DFT (LDA) predicts that CuAu-ordered In0.5Ga0.5P [No. 115] (-1.2% isotropic strain within the (001) plane) has a calculated band-gap energy of 0.81 eV. Experiment gives unstrained In0.5Ga0.5P (alloy, F-43m) a band gap of 1.92 eV (298 K, totally disordered alloy, near 1:1 Ga:In).
DFT (PBEsol) predicts that L12 ScPd3 [Pm-3m] has an average volume per atom of 15.3 Å³ per atom. In experiments on it, the volume is 15.50 Å³/atom (diffraction).
MS2 gives rock-salt NbC [Fm-3m] (+2.25% shear strain between [110] and [001]) a strain energy per atom of 3.003 meV per atom and a shearing stress of 3.911 GPa.
EAM (force field) predicts that monoclinic Ni2Pd [No. 10] has a bulk modulus B of 147 GPa.
MS2 gives cubic SnSe [No. 221] an average DOS within approximately ±0.2 eV of the Fermi level of 0.515 states/eV per atom.
mBEEF predicts that TaRhCo4 [F-43m] has an average DOS within approximately ±0.2 eV of the Fermi level of 0.968 states/eV per atom, a spin polarization near the Fermi level of -53.19 % and a largest local spin magnetic moment μ_spin of 1.727 μB.
hybrid DFT (HSE06) gives tetragonal LiGaS2 [No. 122] a calculated lowest direct band-gap energy E_dir of 4.277 eV and a median ħω of optical transitions of 7.933 eV. Experiment gives LiGaS2 (orthorhombic Pna21) a band gap of 4.15 eV (single crystal, optical absorption).
SevenNet-0 (machine-learned potential) predicts that cubic InAlO3 [No. 221] has an average volume per atom of 10.3 Å³ per atom.
r²SCAN-L gives orthorhombic Li3SbTe4 [No. 65] an average DOS within approximately ±0.2 eV of the Fermi level of 0.225 states/eV per atom.
N12 predicts that AuIn3P2Te2 [P-4m2] has a formation enthalpy of -0.15 eV per atom.
PET-OMat-S (machine-learned potential) gives cubic YCrNi4 [No. 216] a GH of 56.80 GPa, an E_VRH of 149.8 GPa, a C11 of 203.6 GPa, a C12 of 105.0 GPa, a C44 of 62.45 GPa and a Poisson's ratio (Hill) of 0.319.
DFT (r2SCAN) predicts that monoclinic Ti2Cr6C4AsP3 [No. 8] (remark: doubtful) has a calculated band-gap energy of 0.00 eV.
DFT (r2SCAN) predicts that antifluorite K2OsBr6 ([111] axis strained uniaxially by -1%) has an average volume per atom of 30.6 Å³ per atom. In the lab, unstrained K2OsBr6 (Fm-3m) shows a volume of 30.35 Å³/atom (diffraction).
DFT (PBEsol) predicts that monoclinic BeMgHgSe3 [No. 8] has a formation enthalpy of -0.69 eV per atom.
DFT (PBEsol) gives tetragonal KGaGeO4 [No. 82] a wavenumber of the lowest-lying optical phonon at the Brillouin zone centre (negative if imaginary) of 115.3 cm-1.
PBEsol+DMFT predicts that cubic Nb3Sn (-2% isotropic strain within the (110) plane) has a max. long-lived d moment (PM state) of 0.154 μB, a largest instantaneous d-shell magnetic moment of 1.743 μB and a quasiparticle mass enhancement of 1.124.